Within PBEsol+DMFT, a neutral Fe-on-Al antisite in Fe2GaAl (Fm-3m) (32-atom cell) is found to have a largest long-lived d-shell local moment in the paramagnetic state of 2.186 μB and a max. instantaneous d moment of 2.519 μB. A neutral oxygen vacancy (site 4 of 4) in monoclinic Pb2HfTiO6 (Cm) (30-atom cell, from the pure elements) was studied in MACE-MPA-0 (machine-learned potential), where its defect formation energy equals 5.13 eV. tetragonal La4Y4BiSb3 (I4mm) was studied in SevenNet-l3i5 (machine-learned potential), where its cell volume per atom equals 31.3 A^3/atom. Within DFT-PBEsol, tetragonal Hf5Ru4Co (P4/mmm) is found to have a bulk elastic modulus of 206 GPa. Within r2SCAN+rVV10, an ultrathin sheet of rhombohedral Sn2HfSiO6 (R3) (3 layers) is found to have a cleavage energy Ecl of 0.28 J m⁻². Within HSE12s, Hf2ZrSiC4 (P3m1) is found to have an electron effective mass of 0.69 m₀. The (110) surface of BaSr2CrF8 (P-1) (3.5 Å film) was studied in DFT-HSE06, where its IP equals 6.38 eV. Within EAM (force field), rhombohedral NiAgCu5 (R3m) is found to have an elastic stiffness coefficient c44 of 27.44 GPa, an isotropic Poisson ratio (VRH) of 0.384, an aggregate compressional wave velocity VP of 4.232 km s⁻¹, a polycrystalline shear wave velocity of 1.834 km s⁻¹ and a Debye temperature from elastic wave velocities of 264.4 K. Within DFT-PBEsol, the (010) surface of In3Al2P3Sb2 (Cm) (8.4 Å film) is found to have an electron affinity of 4.08 eV. cubic UCo (I2_13) was studied in DFT-r2SCAN, where its calculated highest occupied to lowest unoccupied eigenvalue gap equals 0.000 eV. Within DFT-HSE06, As substituting for Se (site 4 of 6) in Cu3GaAl2Se6 (C2) (1 in 12) is found to have a calculated largest eigenvalue gap in the neighborhood of the Fermi level of 1.510 eV and a calculated highest occupied to lowest unoccupied eigenvalue gap of 0.000 eV. Within PBEsol+DMFT, Pt substituting for Ir in ZrIrCoZn (F-43m) (1 in 8) is found to have a largest long-lived d-shell local moment in the paramagnetic state of 0.292 μB and a max. instantaneous d moment of 1.458 μB. Within DFT (LDA), the (010) surface of BaSn2Te3 (P-1) (14.0 Å film) is found to have a calculated E_gap of 0.88 eV. The (110) surface of Nb2Ru3In (P4/mmm) (6.7 Å film) was studied in BEEF-vdW, where its mean density of states in a window of roughly ±0.2 eV centred on EF equals 0.659 states/eV per atom. Within DFT-r2SCAN, rhombohedral Au3AgSn3 (R-3) is found to have a mean density of states in a window of roughly ±0.4 eV centred on EF of 0.339 states/eV per atom, a polycrystalline shear modulus in the Voigt-Reuss-Hill approximation of 11.22 GPa, an E_VRH of 31.84 GPa, an elastic stiffness coefficient c11 of 97.71 GPa, an elastic stiffness coefficient c12 of 68.81 GPa and an elastic stiffness coefficient c13 of 39.06 GPa. Within SevenNet-0 (machine-learned potential), rhombohedral Sc4PtNi2Au (R-3m) is found to have a cell volume per atom of 17.5 A^3/atom. Within DFT-HSE06, a (110) surface slab of Y3Zn2Ga (about 8 Å thick) is found to have a work function Φ of 3.70 eV. Pt3NiSe8 (R-3m) was studied in DFT-PBEsol, where its mean density of states in a window of roughly ±0.4 eV centred on EF equals 0.254 states/eV per atom. Within DFT-PBEsol, the (110) surface plane of orthorhombic Fe2CoPtB2 (Fmm2) (7.4 Å film) is found to have a net magnetization of 0.94 Bohr magnetons per atom. Within DFT-HSE06, a sulfur dopant on an oxygen site (site 3 of 4) in hexagonal YInO3 (P6_3cm) (1 in 18) is found to have a calculated largest eigenvalue gap in the neighborhood of the Fermi level of 3.119 eV and a calculated highest occupied to lowest unoccupied eigenvalue gap of 3.119 eV. In the lab, undoped YInO3 (P63cm) shows a band gap of 3.8 eV (powder, diffuse reflectance edge). A gallium dopant on an indium site (5-fold site) in orthorhombic CaAg2In2 (Fmmm) (1 in 12) was studied in DFT-PBEsol, where its lattice parameter a equals 6.125 angstrom, its unit cell dimension b equals 6.098 angstrom, its lattice parameter c equals 24.59 angstrom, its average nearest-neighbor distance at the 5-coordinate dopant site equals 2.606 angstrom and its relative change in volume per atom equals -1.145 %. Within HSE12s+SOC, the (100) surface plane of orthorhombic BaCaZnP2 (Cmc2_1) (8.3 Å film) is found to have a calculated E_gap of 1.40 eV. Within DFT-r2SCAN, a neutral manganese vacancy in C38-type MnAlGe (24-atom cell, from the pure elements) is found to have a defect formation energy of 0.86 eV. Within DFT-r2SCAN, a neutral chlorine vacancy in cubic K4MnCl6 (Im-3m) (44-atom cell, from the pure elements) is found to have a defect formation energy of 4.50 eV. Within TPSS, tetragonal Cr2Ga (I4/mmm) is found to have a mean density of states in a window of roughly ±0.4 eV centred on EF of 0.770 states/eV per atom. Within mBEEF, the (0001) surface plane of rhombohedral Ca2Pd6Si (R-3m) (10.1 Å film) is found to have a mean density of states in a window of roughly ±0.2 eV centred on EF of 0.295 states/eV per atom. The (11-20) surface plane of hexagonal BaGa (P6_3/mmc) (11.2 Å film) was studied in DFT-HSE06 (remark: doubtful: it includes the strain energy of another functional's geometry), where its specific surface energy equals 0.52 J m⁻². Within HISS, a (10-11) surface slab of Ba2Sr7 (about 10 Å thick ({811} on the underlying cubic axes), with Ca for the outermost Sr) is found to have a calculated E_gap of 0.00 eV. A neutral hafnium vacancy (site 2 of 2) in monoclinic HfMo2CrN4 (Pm) (32-atom cell, from the pure elements) was studied in DFT-r2SCAN, where its defect formation energy equals 1.89 eV. Within DFT-HSE06, a chlorine dopant on a fluorine site (3-fold site) in rhombohedral LiSr3Be3B3O9F4 (R3m) (1 in 8) is found to have a calculated largest eigenvalue gap in the neighborhood of the Fermi level of 6.691 eV and a calculated highest occupied to lowest unoccupied eigenvalue gap of 6.691 eV. A chlorine dopant on a sulfur site in orthorhombic W2STe3 (Pmn2_1) (1 in 4) was studied in SCAN (remark: doubtful: it includes the strain energy of another functional's geometry), where its substitution energy equals 1.49 eV. The (010) surface plane of orthorhombic Ga2Al3P3Sb2 (Imm2) (10.1 Å film) was studied in HSEsol, where its electron affinity equals 4.32 eV.